DFT results

CO2 [Ima2, no. 46] (biaxially strained by +1% in the (010) plane) was studied in PBEsol, where its volume equals 9.3 Å^3/atom. As measured, unstrained CO2 (Pa-3) has a volume of 14.82 Å³/atom (150 K, diffraction). Within r2SCAN, TaMo3S5Se3 [Pm, no. 6] (-0.75% uniaxial deformation along [001]) is found to have an electronic density of states near the Fermi level (within about 0.4 eV) of 0.215 states/eV per atom. Within HSEsol, GeSi15 [Amm2] is found to have a theoretical bandgap of 1.05 eV. InScN2 [P3m1, no. 156] was studied in LDA, where its volume equals 14.5 Å^3/atom. Within PBEsol, PbHfO3 [P4mm] (-0.8% uniaxial strain along [001]) is found to have an a-axis length of 4.104 Å, a cell parameter along the c axis of 4.146 Å, a density ρ of 10.31 g/cm3, an average nearest-neighbor distance ⟨dNN⟩ of 2.133 Å, a shortest O nearest-neighbour distance of 1.977 Å and a longest center-to-vertex distance in the O coordination polyhedron of 2.168 Å. SrSnO3 [Pm-3m, no. 221] (under 20 GPa) was studied in HSE06@PBE, where its theoretical bandgap equals 4.55 eV. Experiment gives SrSnO3 (Pnma) at ambient pressure a band gap of 3.88 eV (powder, optical absorption edge). CuIn5Se8 [P-42m, no. 111] was studied in PET-MAD-S 1.6 (machine-learned potential), where its formation energy per atom equals -0.66 eV/atom. Within r2SCAN, Fe3SO6 [R3, no. 146] (under 15 GPa) is found to have an a-axis length of 5.069 Å, a cell parameter along the c axis of 13.51 Å, a density ρ of 4.899 g/cm3, an average nearest-neighbor distance ⟨dNN⟩ of 1.764 Å, a shortest Fe nearest-neighbour distance of 1.817 Å and a longest center-to-vertex distance in the Fe coordination polyhedron of 2.051 Å.